First-principles data

Measurements on AlNbO4 (C2/m) find a thermal conductivity of 2 W/(m K) (polycrystal, 90.6% dense, 298 K, laser flash with DSC heat capacity). PET-OMAD-S (machine-learned potential) predicts that orthorhombic AlNbO4 (P21212) has a lowest q = 0 optical phonon frequency ν_opt (minus sign if imaginary) of 129.8 cm-1, a direction-averaged lattice contribution to the thermal conductivity at 300 K of 5.060 W/mK and an average lattice thermal conductivity of the isotopically pure crystal at 300 K of 5.061 W/mK. r2SCAN+SOC predicts that Ta6MoRh (Cmmm) has a V/N of 17.0 A^3/atom. WC predicts that GaAl2As3 (C222) has a conduction-band effective mass of 0.10 m_e. HISS predicts that monoclinic MgV2Br6 (C2/m) (remark: not the ground state) has a net spin moment of 0.67 μ_B/atom. r2SCAN+SOC predicts that orthorhombic HfZrTa2N2 (Imma) has a calculated band gap of 0.00 eV. GW (G₀W₀@r2SCAN) predicts that rhombohedral CO2 (R-3m) has a calculated E_g (direct) of 11.70 eV. GGA-PBEsol gives monoclinic Mg2AgZn2Hg (C2/m) (+2.25% biaxial strain in the (001) plane, other dimensions held) (remark: doubtful) a strain-induced change in total energy of 10.00 meV/atom. HSEsol predicts that ZnGeO3 (Amm2) (+3% uniaxial strain along [010]) has a calculated band gap of 3.19 eV. PET-OMat-S (machine-learned potential) predicts that triclinic MnCr2Se4 (P-1) (-1% biaxial strain in the (001) plane) (remark: doubtful) has a V/N of 20.2 A^3/atom. PET-OMat-S (machine-learned potential) predicts that orthorhombic Eu2Fe4AsP3 (Amm2) has a G_H of 56.09 GPa, a Hill-averaged Young's modulus of 137.0 GPa, a ν (Hill average) of 0.221, a longitudinal sound velocity v_l (polycrystalline) of 4.628 km s⁻¹, a v_t (polycrystal) of 2.770 km s⁻¹ and a Debye temperature Θ_D from the average sound velocity of 363.7 K. GGA-PBEsol gives Si7C (P-4m2) (-1.6% biaxial strain in the (110) plane) a lowest q = 0 optical phonon frequency ν_opt (minus sign if imaginary) of 92.84 cm-1, a direction-averaged lattice contribution to the thermal conductivity at 300 K of 32.77 W/mK, a lattice thermal conductivity κ_⊥ (normal to c) at 300 K of 36.72 W/mK, a c-axis lattice thermal conductivity at 300 K of 24.87 W/mK and an average lattice thermal conductivity of the isotopically pure crystal at 300 K of 33.59 W/mK. LAK gives tetragonal ZrCoNiSi2 (I-4m2) (+1% uniaxial strain along [001]) a net spin moment of 0.29 μ_B/atom. r²SCAN predicts that tetragonal ZrTa2Ru3 (P4/mmm) has a V/N of 16.4 A^3/atom. MACE-MPA-0 (machine-learned potential) gives tetragonal CaNiPN (P4/nmm) an E_f of -1.02 eV atom⁻¹. PET-OMAD-S (machine-learned potential) predicts that monoclinic Pb2SSe (C2/m) (-3% biaxial strain in the (001) plane, other dimensions held) (remark: without LO-TO splitting) has a highest optical phonon frequency at Γ of 221 cm-1. GGA-PBEsol predicts that cubic MnRu2Bi (Fm-3m) (remark: without LO-TO splitting) has a highest optical phonon frequency at Γ of 206 cm-1.